First-principles data

Crystal & Symmetry & System & Method & Remark & Result & expt. \\
\hline
NaLaOsH₆ & F4̄3m & - & r2SCAN meta-GGA & - & ε_elec from r2SCAN 4.88 & - \\
CuMg₂InS₄(211) surface & I4̄2m & - & r2SCAN meta-GGA & - & γ_surf 0.73 J m-2 & - \\
Mg₂ZrSn(SO₄)₆ & R3 & - & r2SCANh & - & theoretical band gap 5.46 eV & - \\
Ca₃GeH₂ & Cmcm & - & HSE06 hybrid DFT & - & theoretical band gap 0.80 eV & - \\
B11 TiAu & P4/nmm & pH: 7 & a Pourbaix diagram (r2SCAN, with tabulated energies of ions and oxides) & - & Pourbaix decomposition energy at pH 7 and 1.23 V 4.14 eV atom⁻¹; fraction of non-O, non-H atoms dissolved or released as gas at pH 7 and 1.23 V 0.00 %; volume ratio of oxygen-containing solid products to the parent phase at pH 7 and 1.23 V 0.9 & - \\
Ag₂MgGeSe₄ & I4̄ & H at an interstitial site & r2SCAN+rVV10, against HSE06's band edges & - & depth of the defect's deepest level from the nearer band edge 0.29 eV; donor ionisation energy (EC − ED) 0.29 eV; acceptor level position above Ev 1.29 eV; E_f(H_i⁺, EF = E_VBM) 0.64 eV & - \\
InSbBr₆ & C2 & - & the RPA on parting layers (on PBEsol's orbitals, with r2SCAN+rVV10's spacing and relaxation) & - & exfoliation energy per unit area at the RPA level 10.6 meV/Å^2 & - \\
A-site-ordered perovskite LaCu₃Cr₄O₁₂ & - & - & r2SCAN meta-GGA & - & total magnetic moment per atom 0.00 μB/atom & - \\
Cu₆TaNbS₈ & P4̄m2 & - & r2SCAN meta-GGA & - & cell volume per atom 20.7 Å^3/atom & - \\
PbO₂(101) surface & Pnma & - & r2SCAN meta-GGA & - & γ_surf 0.52 J m-2 & - \\
Rb2(SH)I & P21/m & - & r2SCAN+rVV10 & - & K0 13 GPa & - \\
TaNb₂W₂ & Cmcm & - & DFT (PBEsol) & - & cell volume per atom 16.7 Å^3/atom & - \\
ZrTa₂AlC₂ & P6₃/mmc & - & r2SCAN meta-GGA & - & cell volume per atom 13.9 Å^3/atom & - \\
Cs₂CaSe₂ & Ibam & - & r2SCAN+rVV10 & - & total magnetic moment per atom 0.00 μB/atom & - \\
KNaGdTaO₅ & P4/nmm & - & r2SCAN meta-GGA & - & cell volume per atom 14.7 Å^3/atom & - \\
La3MoO6 & R-3 & - & r2SCAN+U & - & crystallographic density Dx 6.12 g/cm3; energy above the convex hull of competing phases 45 meV/atom & - \\
Ag2CdSiS4 & I-42m & - & HSEsol & - & total magnetic moment per atom 0.00 μB/atom & - \\
Ba₅Y₈Zn₄O₂₁ & I4/m & - & r2SCAN+rVV10 & - & shear modulus 64 GPa; E 165 GPa & - \\
LaGaTeO₆ & P3̄1c & - & r2SCAN+rVV10 & - & shear modulus 60 GPa; E 159 GPa & - \\
Ag₂CrO₄ & Pnma & - & a search for surface states (r2SCAN) & may differ on a face or cut of like energy & semilocal-DFT surface bandgap 1.46 eV & - \\
4H-NbSe2 & P-6m2 & scheme: MBD-FI, parts: layers & HSE06+MBD-FI (on r2SCAN+rVV10's structures) & - & HSE06 exfoliation energy per unit area with many-body dispersion (MBD-FI) 21.6 meV/Å^2 & - \\
ZrTi₅C₃ & C2/m & - & DFT (PBEsol) & - & crystallographic density Dx 5.00 g/cm3; energy above the convex hull of competing phases 68 meV/atom; electronic density of states at the Fermi level N(EF) 0.67 per eV per atom & - \\
Mn₃GaN & R3̄m & - & revTPSS & - & largest atomic magnetic moment 1.53 μB; volume magnetization μ0M 0.00 T; absolute DOS spin polarization at EF 0.00 %; energy advantage of parallel spin alignment over the best alternative arrangement -43 meV per magnetic atom & Mn3GaN (cubic, Pm-3m): ordered moment 2.34 μB (for Mn, 4.2 K) \\
Ga9As8N & P1 & (100) surface & r2SCAN meta-GGA & - & γ_surf 0.79 J m-2 & - \\